Benchmark for Ba2HfS4 (I4/mmm)

Lattice constant a: calculated: HSE06 4.931 Å; r2SCAN 4.947 Å; PBE 4.964 Å; PBEsol 4.891 Å | expt.: 4.834 Å (powder X-ray diffraction)
Lattice constant c: calculated: r2SCAN 15.8 Å; PBE 15.78 Å; PBEsol 15.55 Å; HSE06 15.72 Å | expt.: 15.842 Å (powder X-ray diffraction)